Calculated properties

## TiSiO₄ (F4̄3m, cubic)
GGA-PBEsol results
static dielectric constant: 4.9
expt.: Ti0.5Si0.5O2 (alloy): static permittivity 23 (sol-gel film calcined at 600 C, 0.5 kHz to 13 MHz, approximate)

## KMgBi (P4/nmm, tetragonal)
GW (G₀W₀@PBE) results
computed smallest direct gap: 0.853 eV
expt.: band gap 0.02 eV (single crystal, 5.2 K, scanning tunnelling spectroscopy)

## Sr₂PbZrO₆ (Fm3̄m, cubic)
SCAN results
remark: without LO-TO splitting
highest zone-center phonon frequency: 823 cm-1

## Ga₅AlN₆ (Cm, monoclinic), under biaxial strain of -1.6% in the (001) plane
GGA-PBEsol results
computed smallest direct gap: 2.302 eV

## PtRuGeSi (Pmc2₁, orthorhombic)
GGA-PBE results
volume: 15.1 Å³/atom

## ordered Ge₁.₅Si₁.₅N₄ (R3̄m, rhombohedral)
PET-MAD-S 1.6 (machine-learned potential) results
formation energy: -0.55 eV/atom

## Ta₄WTiC₆ (P3m1, trigonal)
PET-OMAD-S (machine-learned potential) results
volume: 10.7 Å³/atom

## SnZr₂CGe₂ (P3m1, trigonal)
LDA results
lowest optical phonon at the zone centre (negative if imaginary): -86.90 cm⁻¹

## TaWMo₂P₄ (Pmm2, orthorhombic)
GGA-PBE results
bulk modulus: 219 GPa

## Sb₂SSeTe (R3m, rhombohedral), under biaxial strain of -0.75% in the (0001) plane
LDA results
remark: doubtful
hole mass (harmonic mean over directions): 0.188 m_e

## Ba₂ZrTiO₆ (P4mm, tetragonal), in the Pb₂ZrTiO₆ lattice
LDA results
remark: without LO-TO splitting
highest zone-center phonon frequency: 722 cm-1

## FeCoMn₄O₈ (F4̄3m, cubic)
r²SCAN results
largest spin moment on one atom: 3.990 μB

## Cu2CrO4 (C2/c)
r²SCAN results
mean distance from the Cu site to its 4 nearest neighbours: 1.936 Å

## Zn₂HgS₃ (P3m1, trigonal)
GGA-PBEsol results
volume: 21.2 Å³/atom

## body-centered cubic Ti
PBE+rVV10L results
density of states within about 0.2 eV of the Fermi level: 2.273 states/eV per atom
mean Fermi velocity: 2.997 10⁵ m/s

## CdZn2S3 (P3m1)
GGA-PBE results
mean electron effective mass: 0.15 m_e